crystal & space group & case & method & volume [Å3/atom] & measured \\
\hline
Sr$_{3}$Hf$_{2}$ZrO$_{9}$ & P4/mmm & -3% biaxial strain in the (001) plane & DFT (PBEsol) & 13.2 & - \\
4H-zinc(II) sulfide & - & -0.8% biaxial strain in the (10-10) plane & PET-OMat-S+D3(BJ) (machine-learned potential) & 19.3 & unstrained ZnS (4-layer polytype, P63mc): volume = 19.81 Å³/atom (diffraction) \\
monoclinic AlNbO4 & C2/m & +0.5% uniaxial strain along [001] & CHGNet 0.3.0 (machine-learned potential) & 12.3 & - \\
Mg3Zn2CdSe6 & P31m & - & PBEsol+U & 25.2 & - \\
HfTaSiGe & Pmm2 & at 16 GPa & DFT (PBE) & 15.8 & - \\
ordered W$_{0.5}$Mo$_{0.5}$Se$_{2}$ & P-6m2 & +1.2% biaxial strain in the (0001) plane & PET-MAD-S 1.6+D3(BJ) (machine-learned potential) & 21.2 & - \\
GeSiCSn & P3m1 & - & DFT (PBE) & 19.0 & - \\
FeCo$_{2}$NiAl$_{8}$ & P4/mmm & at 4 GPa & DFT (PBEsol) & 14.4 & - \\